First-principles data

Experiment gives Ba4Au3Ge20 (Pm-3n) a volume of 23.32 Å³/atom (diffraction). Calculations on Ba4Au3Ge20 (Pm-3n) with revPBE+D3 yield an average volume per atom of 23 Å3/atom.
Calculations on monoclinic I₅LaO₁₆V (P2₁/c) with RPBE yield a calculated minimum direct band gap of 1.25 eV.
With PBE+D3, we obtain for ordered scheelite-type bismuth iron molybdate (remark: D3 may have made this false) a Fe spin magnetic moment ms of 3.57 μB.
Calculations on t-sodium tetrathioantimonate with DFT (PBEsol) yield a highest Γ-point phonon frequency including LO-TO splitting of 387 cm^-1.